DFT results

* Li8Au [I4/mmm]: r2SCAN meta-GGA average volume per atom 18.0 Å3/atom
* trigonal ordered Cd0.2Zn0.8Te [P3m1]: r2SCAN meta-GGA average volume per atom 29.9 Å3/atom
* geversite (PtSb2): r2SCAN meta-GGA average volume per atom 22.9 Å3/atom [experimental value: volume 22.28 Å³/atom (diffraction)]
* monoclinic Nb2MoO6 [P2/c]: r²SCAN+U average volume per atom 11.9 Å3/atom